Task: estimate the hybrid DFT (HSE06) result for MgBe3S2Te2 (space group No. 160).
Answer: heat of formation -0.72 eV/atom

Q: What does DFT (PBEsol) give for Li2LaBiSe3S (space group Pm)?
A: The average ε∞ is 8.971 and the isotropically averaged refractive index n(λ → ∞) is 2.995.

Task: estimate the DFT (r2SCAN) result for In2GaNSb2 (space group No. 156) ((11-20) in-plane biaxial strain of +3%).
Answer: εzz (z normal to the (11-20) plane) -2.644 %

Q: What does DFT (PBEsol) give for Al3P2As (space group P-4m2)?
A: The heat of formation is -0.53 eV/atom.

Task: estimate the MS-PBEl result for Mg4IrAuSn2 (space group P-6m2).
Answer: DOS within ~0.2 eV of EF 0.254 states/eV per atom

Task: estimate the PET-OMat-S (machine-learned potential) result for In2SnS (space group No. 122) ((001) in-plane biaxial strain of +0.75%).
Answer: lowest q = 0 optical phonon frequency ν_opt (minus sign if imaginary) 33.64 cm^-1

Q: What does hybrid DFT (HSE06) give for Rb2LiAlCl6 (space group No. 225)?
A: The cell volume per atom is 24.5 A^3/atom.

Q: What does DFT (r2SCAN) give for ZrRhPdCu (space group No. 47)?
A: The heat of formation is -0.66 eV/atom.

Task: estimate the PET-MAD-S 1.6 (machine-learned potential) result for SrP (space group No. 189).
Answer: κl,avg (300 K) 5.328 W/m·K, κph(300 K) perpendicular to the c axis 5.084 W/m·K, lattice thermal conductivity parallel to c (300 K) 5.816 W/m·K and average lattice thermal conductivity of the isotopically pure crystal at 300 K 5.345 W/m·K

Q: What does BLYP give for MgCd2Zn2S5 (space group Imm2)?
A: The cell volume per atom is 24.5 A^3/atom.

Q: What does DFT (r2SCAN) give for LiGdPtGe2 (space group No. 119)?
A: The cell volume per atom is 17.9 A^3/atom.

Q: What does HSE03 give for Au4Ag2ZnCd (space group I4/mmm) (+2% uniaxial strain along [110])?
A: The cell volume per atom is 17.6 A^3/atom.

Q: What does DFT (r2SCAN) give for Ga3AsBi2 (space group No. 156) (remark: doubtful; metallic, and in good metals electrons carry most of the heat; the lattice part leaves out scattering by electrons, so may be too high)?
A: The lattice thermal conductivity parallel to c (300 K) is 8.419 W/m·K.

Task: estimate the hybrid DFT (HSE06) result for V2Zn5Pt (space group No. 21).
Answer: DOS within ~0.2 eV of EF 0.312 states/eV per atom, degree of spin polarisation around EF 8.54 % and maximum site-projected spin moment 2.252 μB

Task: estimate the DFT (LDA) result for SrMg2ZnGa (space group No. 107).
Answer: cell volume per atom 22.5 A^3/atom

Task: estimate the r²SCAN+D3(BJ)-ATM result for CsRb2KAu2Bi2 (space group No. 6).
Answer: average electron effective mass 0.27 m_e

Q: What does DFT (PBEsol) give for Cd5ZnSe4Te2 (space group Cm)?
A: The orientationally averaged effective hole mass (harmonic average) is 0.161 m_e, the Hill shear modulus is 15.81 GPa, the E_Hill is 42.85 GPa, the Voigt-Reuss-Hill Poisson ratio ν_VRH is 0.355, the vL (polycrystal) is 3.509 km s⁻¹ and the vt (polycrystal) is 1.664 km s⁻¹.

In the lab, CoB (Pnma) shows a volume of 7.86 Å³/atom (diffraction).
Q: What does vdW-DF-cx give for cobalt monoboride (space group No. 63)?
A: The cell volume per atom is 7.7 A^3/atom.

Task: estimate the r²SCAN+D4 result for Ba3Ca3SeS5 (space group Cm) (remark: doubtful).
Answer: average electron effective mass 0.43 m_e

Q: What does SG4 give for Ti3Ga (space group Pm-3n)?
A: The heat of formation is -0.36 eV/atom.

Task: estimate the PET-OMAD-S (machine-learned potential) result for KIBr (space group No. 12).
Answer: cell volume per atom 44.0 A^3/atom

Q: What does rev-vdW-DF2 give for ordered Sn0.25Si0.25Ge0.5 (space group No. 156)?
A: The cell volume per atom is 26.0 A^3/atom.

Q: What does DFT (PBEsol) give for LaMnNbO6 (space group No. 149)?
A: The heat of formation is -2.69 eV/atom.

Task: estimate the PET-MAD-S 1.6 (machine-learned potential) result for Ba3In2As4 (space group C2/m).
Answer: heat of formation -1.06 eV/atom